First-principles data

magnesium telluride (P6_3mc, hexagonal), at 4.5 GPa; HSE06@PBE; computed band gap: 3.59 eV [measured: MgTe (phase not stated) at ambient pressure: band gap = 3.6 eV]
Li3ZnSn (R3m); PBEsol; density of states within about 0.2 eV of the Fermi energy: 0.217 states/eV per atom
Zr3CN2 (P-3m1, trigonal), +0.75% uniaxial strain along [1-100]; PBEsol; volume per atom: 12.2 Å^3/atom
A15 Nb3Si, at 6 GPa; PBEsol; computed band gap: 0.00 eV [measured: Nb3Si (A15, Pm-3n) at ambient pressure: band gap = 0 eV (a metal, no gap)]
LiH4GaO4 (P2/m, monoclinic); LAK (remark: doubtful: it includes the strain energy of another functional's geometry); formation energy per atom: -1.53 eV per atom
ZrNbCN (R3m); rSCAN; density of states within about 0.2 eV of the Fermi energy: 0.325 states/eV per atom; ⟨vF⟩: 6.685 10⁵ m/s
MnCoNi6 (R-3m, rhombohedral), at 4 GPa; PBEsol; volume per atom: 10.5 Å^3/atom
half-Heusler MgCuBi (F-43m), +2.25% biaxial strain in the (110) plane; PW91; computed band gap: 0.00 eV
Ga3Al2AsSb4 (Imm2), +2.25% shear strain between [100] and [001]; PBEsol; average distance from each atom to its closest neighbor: 2.599 Å; smallest first-neighbour distance of antimony: 2.622 Å; longest Sb bond length in the first coordination shell: 2.665 Å
Pt3CuAl4 (R3); PBEsol; density of states within about 0.2 eV of the Fermi energy: 0.237 states/eV per atom
B20 RuGe (P2_13, cubic); HSE06 (remark: doubtful: the step to a band edge, which was taken from another method's bands, may not hold here); computed band gap: 0.58 eV [measured: band gap = 0.15 eV (B20 cubic, ceramic, electrical resistivity)]
VTiO4 (Cmmm, orthorhombic); PBEsol; net spin moment: 0.17 μB/atom
GeSi3C3Sn (P3m1, trigonal), at 12 GPa; SevenNet-l3i5 (machine-learned potential); volume per atom: 13.3 Å^3/atom
T′-phase neodymium copper oxide, -3% biaxial strain in the (001) plane, other dimensions held; PBE; net spin moment: 0.81 μB/atom
CdAg (Pm-3m), on the lattice of MgAg; LAK (remark: doubtful); ⟨vF⟩: 15.03 10⁵ m/s
MnPtAgPb (P-43m, cubic); PBEsol; mass density: 13.01 g/cm^3; average distance from each atom to its closest neighbor: 2.784 Å; lattice constant a: 6.609 Å
ReSSe (P-3m1, trigonal); r²SCAN+D3(BJ); lattice constant a: 3.215 Å; lattice parameter c: 12.54 Å; mass density: 8.792 g/cm^3; average distance from each atom to its closest neighbor: 2.427 Å; smallest first-neighbour distance of sulfur: 2.358 Å; longest S bond length in the first coordination shell: 2.358 Å
Li2NbOsO6 (R3); SevenNet-0 (machine-learned potential); elastic stiffness constant C44: 82.76 GPa
ordered In0.5Ga0.25Al0.25Sb (Pmm2, orthorhombic); r2SCAN; hole effective mass (harmonic mean over directions): 0.074 m_e
ordered CdS0.5Se0.5 (P3m1, trigonal); PBE+D3; hole effective mass (harmonic mean over directions): 0.250 m_e
W3S4Se2, 2D form; MS2; computed band gap: 1.91 eV
AlVAs2Br2 (I-4m2, tetragonal); MACE-MPA-0 (machine-learned potential); formation energy per atom: -0.33 eV per atom
ScGaAlN3 (Cc, monoclinic); vdW-DF2; electron effective mass m*: 0.76 m_e
NdFe2Sb2 (I4/mmm, tetragonal); PBE; net spin moment: 1.73 μB/atom